ordered PtS₀.₅Se₁.₅ (space group Cm), two-dimensional crystal, thickness 1 layer by r2SCAN (remark: doubtful) -> electron affinity 4.6 eV
SrCuMnTe₃ (space group P2₁/m), (010) surface, d_slab = 8.3 Å by PBEsol -> work function φ 4.1 eV
ScTiPd₆ (space group P4/mmm), Co_Pd (next to 8 Pd and 4 Ti), site fraction 1/24 by PBEsol (remark: doubtful) -> average DOS within approximately ±0.4 eV of the Fermi level 0.530 states/eV per atom, total spin moment per cell 2.182 Bohr magnetons
iron thiochromite (space group C2/m), (010) surface, d_slab = 6.2 Å by PBEsol (remark: doubtful) -> average DOS within approximately ±0.2 eV of the Fermi level 0.736 states/eV per atom, spin polarisation in the vicinity of the Fermi level -38.32 %, largest single-site spin moment (m_max) 1.736 Bohr magnetons
ordered Sr₂Mg₀.₅Zn₀.₅Sb₁.₅As₀.₅ (space group Cm) by MACE-MPA-0+D3(BJ) (machine-learned potential) -> K0 37 GPa
Cu2Fe2Co2SnGe3 (space group Pmm2) by PBEsol+DMFT -> largest local d moment surviving at long times in the paramagnet 0.687 Bohr magnetons, largest instantaneous d-electron local moment 1.833 Bohr magnetons, quasi-particle mass in units of the bare band mass 1.663
tungsten monoboride (space group P2₁/m) by PBEsol -> cell volume per atom 10 Å^3/atom [observed: WB (I41/amd): volume 10.27 Å³/atom (diffraction)]
calcium wolframate (space group C2/c) by mTASK -> theoretical widest gap in the density of states around EF 5.266 eV, theoretical energy gap between occupied and unoccupied states 5.266 eV